Computed values

Within r2SCAN, orthorhombic Mo₆Nb₃TaW₂ (Immm, no. 71) is found to have a V/N of 16.4 Å³/atom. cubic CrFe₄Rh (F4̄3m, no. 216) ((001) in-plane biaxial strain of +2.25%) was studied in PBEsol (remark: doubtful), where its V/N equals 11.8 Å³/atom. Within SevenNet-0 (machine-learned potential), hexagonal Cu₆NbTi₂ (P6/mmm, no. 191) (4.5 GPa) is found to have a V/N of 13.3 Å³/atom. triclinic C₂₆H₂₆Br₂N₂Te₃ (P1̄, no. 2) was studied in r2SCAN+D3(BJ), where its V/N equals 11.3 Å³/atom. beta-W (ε_[111] = +1%, uniaxial) was studied in PBEsol, where its V/N equals 16.0 Å³/atom. Experimentally, unstrained W (Pm-3n) has a volume of 16.42 Å³/atom (diffraction). Within MACE-MPA-0 (machine-learned potential), tetragonal Al₄MnRh₂ (P4/mmm, no. 123) is found to have a V/N of 14.7 Å³/atom. AsSeF (P21) was studied in HSE06+D3(BJ), where its V/N equals 20.1 Å³/atom. C9H6CrO3 (P21/m) (at 1 GPa) was studied in LDA, where its V/N equals 9.4 Å³/atom. When C9H6CrO3 (P21/m) at ambient pressure is measured, the volume is 11.10 Å³/atom (100 K, diffraction).